First-principles data

Calculations on SnSb2Te3I2 (#166) with r2SCAN+rVV10 yield a formation energy of -0.27 eV atom⁻¹.
With r2SCAN+rVV10, we obtain for Ba2H2BrF (#156) a formation energy of -2.07 eV atom⁻¹.
With r2SCAN+rVV10, we obtain for LaTe2O5Cl (#2) a formation energy of -1.97 eV atom⁻¹.
With DFT (r2SCAN), we obtain for K2LiCuSi4 (Ama2) a formation energy of -0.10 eV atom⁻¹.
With DFT (r2SCAN), we obtain for Lu3B2N4 (Immm) a formation energy of -1.59 eV atom⁻¹.
Calculations on GaCuBr4 (#112) with r2SCAN+rVV10 yield a formation energy of -0.75 eV atom⁻¹.
With r2SCAN+rVV10, we obtain for BiGaCs2H2 (#44) a formation energy of -0.45 eV atom⁻¹.
With DFT (r2SCAN), we obtain for Cu2HoLiCl6 (#31) (non-spin-polarized) a formation energy of -1.67 eV atom⁻¹.
Calculations on In2VO5 (Pnma) with DFT (r2SCAN) yield a formation energy of -2.14 eV atom⁻¹.
With hybrid DFT (HSE06), we obtain for rock-salt lanthanum arsenide (#225) a formation energy of -1.80 eV atom⁻¹. Measurements on LaAs (Fm-3m) find a formation enthalpy of -73 kcal/mol (NaCl structure).
With PBE+D3, we obtain for BiCa2O2Br3 (#63) a formation energy of -1.99 eV atom⁻¹.
With r2SCAN+rVV10, we obtain for 2H-WSe2 (P63/mmc) a formation energy of -0.61 eV atom⁻¹. In the lab, it shows a formation enthalpy of -190 kJ/mol (at 298 K).